Formula; Space group; System; Functional; Remark; Result; experiment
Mn2OCl2; I-4m2; -; r2SCAN+U+rVV10; -; theoretical band gap 2.44 eV; -
WNiP; P-62m; compare: mixture; DFT (PBEsol); -; "volume in PBEsol 12.06 Å³ per atom; formation energy in PBEsol -0.458 eV per atom"; -
Mg3BiN; Pm-3m; -; DFT (r2SCAN); -; theoretical least direct gap 1.37 eV; -
Rb2SmScTe4; R-3m; -; hybrid DFT (HSE06); 4f levels left out; theoretical least direct gap 2.28 eV; -
CuTaS2; P63mc; -; DFT (r2SCAN); -; bulk modulus 135 GPa; -
Ac2IrBi; Fm-3m; spin polarization neglected; DFT (r2SCAN); -; theoretical band gap 0.00 eV; -
ScMnPd2; Fm-3m; -; DFT (r2SCAN); -; "density 7.91 g/cm³; energy above competing phases 14 meV/atom; cohesive energy 4.58 eV/atom; states at Fermi level 0.53 per eV per atom"; -
SrAlTaO5; C2/c; -; DFT (r2SCAN); -; "density 5.87 g/cm³; energy above competing phases 9 meV/atom; cohesive energy 6.76 eV/atom"; -
TmPt3Ag2; R3m; -; DFT (r2SCAN); -; volume 17.9 Å³/atom; -
Rb2KInF6; Fm-3m; -; DFT (r2SCAN); -; electronic permittivity by r2SCAN 2.02; -
RbBa2ThAs3; Cc; -; hybrid DFT (HSE06); -; theoretical least direct gap 1.19 eV; -
Rb2ZrI6; Fm-3m; -; DFT (PBE); -; "density 4.09 g/cm³; energy above competing phases -24 meV/atom; cohesive energy 2.96 eV/atom"; -
RbCr5Te8; C2/m; -; DFT (r2SCAN); -; volume 27.9 Å³/atom; -
HfB6; Pm-3m; -; DFT (r2SCAN); -; volume 9.3 Å³/atom; -
LiEuCl3; Cmcm; -; DFT (r2SCAN); the magnetic order is undecided; net moment 1.40 μB/atom; -
BiSeI (bismuth selenoiodide); Pnma; -; hybrid DFT (HSE06); -; theoretical band gap 2.17 eV; optical gap = 1.32 eV (light polarised E perpendicular to c)
GdTaRu2; Fm-3m; -; DFT (r2SCAN); -; "shear modulus 65 GPa; Young's modulus 175 GPa"; -
CuZrNb2Se6; P63/mcm; -; r2SCAN+rVV10; -; theoretical band gap 0.00 eV; -
Rb3TaS4; I-43m; -; DFT (PBE); -; energy of formation -1.25 eV/atom; -
AuCl (gold(I) chloride); P21/m; -; r2SCAN+D4; -; energy of formation -0.29 eV/atom; AuCl (I41/amd): formation enthalpy = -35 kJ/mol, or -0.18 eV/atom (298 K, thermochemical tables)
Rb4Mn3F12; I41/amd; -; r2SCAN+U; -; "largest atomic moment 4.21 μB; magnetisation 0.00 T; lead of parallel spins over the best other order -25 meV per magnetic atom"; -
NaCaCrF6; P-31c; -; r2SCAN+U; -; energy of formation -3.46 eV/atom; -
LiMn5O6; P31m; -; r2SCAN+U; -; "density 4.13 g/cm³; energy above competing phases 101 meV/atom; states at Fermi level 0.33 per eV per atom"; -
NaInSe2; R-3m; -; r2SCANh; -; net moment 0.00 μB/atom; -